First-principles data

1. trigonal Hf₂NbO₆ (P3̄m1), -3.6% strain along [0001], no Poisson relaxation: DFT (PBE) (remark: doubtful) energy relative to the unstrained structure 15.81 meV per atom
2. hexagonal Zn₄Ga₂O₇ (P6₃/mmc), -0.75% [112̄0] uniaxial strain: DFT (PBEsol) calculated band gap Eg 0.90 eV
3. orthorhombic PZT 50/50 (Pmm2), +1.5% (010) biaxial strain, out-of-plane dimension fixed: DFT (PBEsol) energy relative to the unstrained structure 4.534 meV per atom, mean in-plane stress σ∥ (positive = tensile) 3.388 GPa
4. rock salt lanthanum monosulfide: rSCAN density of electronic states g(E) within roughly 0.2 eV on either side of the Fermi level 0.464 states/eV per atom, average vF 8.628 10⁵ m/s
5. tetragonal hafnium germanate (I4̄m2): DFT (PBEsol) (remark: doubtful) hole conductivity effective mass (directional harmonic mean) 3.937 mₑ
6. monoclinic PdSeS (P2₁/c), (001) biaxial strain, ε = -0.5%: rev-vdW-DF2 V/N 20.0 Å^3/atom
7. AlTaO4 (C2/c), +1.5% biaxial strain in the (001) plane: SevenNet-0 (machine-learned potential) energy relative to the unstrained structure 2.315 meV per atom, mean in-plane stress σ∥ (positive = tensile) 2.238 GPa
8. tetragonal PbSnZr₂O₆ (P4/mmm): DFT (PBE) V/N 14.6 Å^3/atom
9. cubic lithium aluminum hydride (P4̄3m), +1.5% (110) biaxial strain, out-of-plane dimension fixed: DFT (PBEsol) (remark: without LO-TO splitting) highest-frequency Γ mode without LO–TO splitting 1861 cm-1 [observed: unstrained LiAlH4 (alpha, monoclinic, P21/c): highest zone-centre phonon = 1829 cm⁻¹ (powder, 300 K, Raman spectroscopy)]
10. cubic zirconia (Fm3̄m): r2SCAN meta-GGA lowest q = 0 optical phonon frequency ν_opt (minus sign if imaginary) 242.2 cm-1
11. monoclinic ZrMnAu (C2/m), (010) biaxial strain, ε = -2%: DFT (PBEsol) cell length a 10.70 angstrom, lattice constant b 3.137 angstrom, cell parameter along the c axis 6.495 angstrom, volumetric mass density 11.14 g/cm^3, mean nearest-neighbour distance 2.704 angstrom, shortest Au nearest-neighbour distance 2.690 angstrom
12. rhombohedral CrFe₃O₆ (R3): rigid-ion Morse (force field) (remark: without LO-TO splitting) highest-frequency Γ mode without LO–TO splitting 853 cm-1
13. trigonal CdZnTe₂ (P3m1), -2.4% (0001) biaxial strain, out-of-plane dimension fixed: HSE06 hybrid DFT calculated min. direct gap 1.562 eV
14. half-Heusler lanthanum platinum bismuthide (F4̄3m): DFT (PBEsol) V/N 26.9 Å^3/atom
15. rhombohedral PbHgTe₂ (R3̄m), under 2 GPa pressure: r2SCAN meta-GGA cell length a 4.424 angstrom, cell parameter along the c axis 21.39 angstrom, volumetric mass density 9.112 g/cm^3, mean nearest-neighbour distance 3.085 angstrom, shortest Hg nearest-neighbour distance 3.054 angstrom, longest Hg–neighbour distance in the first coordination sphere 3.054 angstrom
16. orthorhombic FePtNi₂ (Pmma): DFT (PBEsol) longest Fe–neighbour distance in the first coordination sphere 2.768 angstrom
17. monoclinic Ga₂Al₃P₃As₂ (Cm): r2SCAN meta-GGA (remark: doubtful: it includes the strain energy of another functional's geometry) heat of formation -0.62 eV per atom
18. In3GaO6 (R3), +1.5% biaxial strain in the (0001) plane: PBE+D3 me* 0.16 mₑ
19. hcp Fe (P63/mmc): DFT (PBE) (remark: doubtful) cell length a 2.458 angstrom, cell parameter along the c axis 3.886 angstrom, volumetric mass density 9.123 g/cm^3, mean nearest-neighbour distance 2.406 angstrom, shortest distance between iron and a neighbouring atom 2.406 angstrom [observed: Fe (Im-3m): density = 7897 kg/m³ (293 K)]
20. orthorhombic WPt₃Te₈ (Imm2): PET-OMAD-S (machine-learned potential) (remark: doubtful: it includes the strain energy of another functional's geometry) heat of formation -0.02 eV per atom
21. coloradoite (mercury telluride): Stillinger-Weber (force field) V/N 33.7 Å^3/atom [observed: volume = 33.50 Å³/atom (diffraction)]
22. tetragonal Zr₂GeSiS₂ (P4̄m2): LAK heat of formation -1.25 eV per atom
23. rhombohedral La₂FeAlO₆ (R3̄), (0001) biaxial strain, ε = -0.5%: DFT (PBEsol) largest atomic spin magnetic moment 0.876 Bohr magnetons
24. trigonal KRbAl₂Ge₂O₈ (P3), +3% (0001) biaxial strain, out-of-plane dimension fixed: DFT (PBEsol) energy relative to the unstrained structure 8.963 meV per atom, mean in-plane stress σ∥ (positive = tensile) 3.119 GPa